Q: What does r2SCAN give for La$_5$Te$_4$I [R$\bar{3}$m, rhombohedral]?
A: The K$_0$ is 54 GPa.

Q: What does r2SCAN give for a (130)-oriented HfTi$_2$AlN surface [Cmcm, orthorhombic]?
A: The surface energy σ is 2.1 J m⁻².

Task: estimate the r2SCAN result for AcPt$_2$Al [P6$_3$/mmc, hexagonal].
Answer: density 12.07 g/cc, energy relative to competing phases 48 meV/atom, cohesive energy per atom 5.80 eV atom⁻¹ and DOS at the Fermi level 0.46 per eV per atom

Task: estimate the HSE06 result for CaY$_2$O$_4$ [Fd$\bar{3}$m, cubic].
Answer: net spin moment 0.0 μB/atom

Q: What does r2SCAN give for the (0001) surface of TiV3C2As2 [P3m1]?
A: The surface energy σ is 1.7 J m⁻².

Task: estimate the r2SCAN result for TiTa$_4$W$_3$ [Pmmm, orthorhombic].
Answer: shear modulus of elasticity 82 GPa and tensile modulus 218 GPa

Task: estimate the the study of doping limits (r2SCAN, against HSE06's band edges) result for Mg$_2$SnGeN$_4$ [Pmn2$_1$, orthorhombic].
Answer: E$_C$ − E$_F$ at the n-type doping limit -0.08 eV and E$_F$ − E$_V$ at the p-type doping limit 1.14 eV

Q: What does r2SCAN give for a (11$\bar{2}$3)-oriented ordered ZnSe$_{0.75}$S$_{0.25}$ surface [R3m, rhombohedral]?
A: The surface energy σ is 0.6 J m⁻².

Task: estimate the r2SCAN+rVV10 result for Sr$_4$Se$_3$ [R$\bar{3}$m, rhombohedral].
Answer: K$_0$ 35 GPa

Task: estimate the r2SCAN result for ScZrP [Pnma].
Answer: K$_0$ 122 GPa

Task: estimate the r2SCAN+rVV10, against HSE06's band edges result for cadmium substituting for indium (CdIn) in β-InSe.
Answer: deepest defect transition level, from the nearer of the VBM and CBM 0.18 eV, E$_C$ − E$_D$ 1.02 eV, acceptor CTL w.r.t. VBM 0.18 eV, classical barrier for nonradiative carrier capture 0.48 eV and acceptor-related photoluminescence band maximum ħω_max 0.75 eV

Task: estimate the r2SCAN result for a (11$\bar{3}$)-oriented La$_2$ZnSnO$_6$ surface [P2$_1$/c, monoclinic].
Answer: ionization potential 6.0 eV

Task: estimate the HSEsol result for K$_7$Ca$_8$Bi$_8$CrCl$_{48}$ [P1, triclinic] (remark: the magnetic order is undecided).
Answer: net spin moment 0.1 μB/atom

Q: What does r2SCAN+D4 give for BiScTe3 [R3m]?
A: The cell volume per atom is 33 A^3/atom.

Measurements on Pd (Fm-3m) find a volume of 14.71 Å³/atom (diffraction).
Q: What does r2SCAN+rVV10 give for body-centered cubic Pd (spin-unpolarized)?
A: The cell volume per atom is 15 A^3/atom.

Q: What does HSE06 give for delafossite LuAgO$_2$?
A: The cell volume per atom is 16 A^3/atom.

Q: What does r2SCAN+rVV10 give for a (210)-oriented ZnSb$_2$O$_4$ surface [P4$_2$/mbc, tetragonal]?
A: The surface energy σ is 0.6 J m⁻².

Q: What does r2SCAN give for a (201)-oriented W$_3$GaAl$_3$Ge$_2$ surface [C2, monoclinic]?
A: The vacuum work function is 4.6 eV.

Task: estimate the RPBE result for a (100)-oriented Mn$_{11}$Ge$_8$ surface [Pnma, orthorhombic] (remark: on (100), next to Mn).
Answer: activation barrier E$_a$ for dissociating gaseous N$_2$ on the surface, calculated with the RPBE functional 1.69 eV and E$_{TS}$ for N$_2$ dissociation in RPBE 1.693 eV

Experimentally, Ba5Ta4O15 (P-3m1) has an optical gap of 3.97 eV (hexagonal layered perovskite, powder, 298 K, UV-vis diffuse reflectance).
Task: estimate the HSE06 result for hexagonal perovskite Ba$_5$Ta$_4$O$_{15}$.
Answer: computed band gap 4.5 eV

Q: What does r2SCAN give for a (0001)-oriented ScFeCo$_2$ surface [R$\bar{3}$m, rhombohedral]?
A: The r²SCAN adsorption energy of H is -0.72 eV, the energy of adsorption of CH$_3$ (r²SCAN meta-GGA) is -0.22 eV and the difference in adsorption energy (H minus CH$_3$) at the r2SCAN level is -0.50 eV.

Q: What does r2SCANh give for Cu24P8OSe16S15 [P1]?
A: The formation energy is -0.3 eV atom⁻¹.

Experimentally, NiNb2O6 (Pbcn) has a volume of 11.09 Å³/atom (diffraction).
Task: estimate the r2SCAN result for NiNb$_2$O$_6$ [P4$_2$/mnm, tetragonal].
Answer: cell volume per atom 11 A^3/atom

Task: estimate the r2SCAN result for the (001) surface of CaNiN [P42/mmc].
Answer: r2SCAN energy change on adsorption of CO$_2$ without dissociation -1.69 eV